Computed values

| formula | space group | case | theory | hole conductivity effective mass (directional harmonic mean) [m_e] | observed |
|---|---|---|---|---|---|
| Bi₂O₂Se | I4/mmm, No. 139 | pressure: 1.5 GPa | r2SCAN+D3(BJ) | 0.519 | Bi2O2Se (I4/mmm) at ambient pressure: hole mass = 2.41 m_e (single crystal, longitudinal, ARPES) |
| WMo₃Te₈ | Pmm2, No. 25 | - | LDA | 1.408 | - |